trigonal GeS (P3m1)
functional: DFT-LDA
remark: doubtful: it relaxed to a cell whose proportions differ from the given one's by over 8%
mean atomic volume: 20.7 A^3/atom
experiment: GeS (Pnma): volume = 20.48 Å³/atom (diffraction)

tetragonal ZrAuAg (I4mm)
functional: DFT (r2SCAN)
mean atomic volume: 18.8 A^3/atom

tetragonal SrZn3S4 (P4/mmm)
functional: DFT (r2SCAN)
mean atomic volume: 19.7 A^3/atom

monoclinic Cu2Se (C2/m)
functional: rVV10
mean atomic volume: 17.1 A^3/atom
experiment: Cu2Se (F-43m): volume = 16.60 Å³/atom (diffraction)

rhombohedral FeCo4 (R-3m)
functional: hybrid DFT (HSE06)
mean atomic volume: 11.9 A^3/atom

anti-ReO3-type Na3N
functional: HISS
mean atomic volume: 25.7 A^3/atom
experiment: volume = 26.37 Å³/atom (293 K, diffraction)

monoclinic Co2Cu5Ni (P2/m)
functional: EAM (force field)
mean atomic volume: 11.5 A^3/atom

triclinic Ti3Te4S2 (P1)
functional: r2SCAN+D3(BJ)
mean atomic volume: 25.2 A^3/atom